DFT results

PBEsol predicts that PtAl in R-3m has a θD^el of 304.3 K.

r²SCAN predicts that UIrSi in Pnma (+1.5% biaxial strain in the (001) plane, other dimensions held) has a magnetic moment per atom of 0.64 μB/atom.

r²SCAN predicts that NiVO4 in P2/c (at 1.5 GPa) has a longest O–X distance (X = first-shell neighbor) of 2.012 Å and a ΔV/V of -0.716 %.

r²SCAN gives Ba3Cr2O8 in R-3m a length of lattice vector a of 5.743 Å, a unit-cell edge length c of 21.38 Å, a mass density of 5.253 g/cm³, an average nearest-neighbor distance ⟨dNN⟩ of 1.919 Å, a shortest Ba nearest-neighbour distance of 2.618 Å and a longest Ba–X distance (X = first-shell neighbor) of 2.926 Å. As measured, it has a = 5.745, c = 21.388 Å (296 K, diffraction) and a density of 5.25 g/cm³ (hexagonal, 298 K).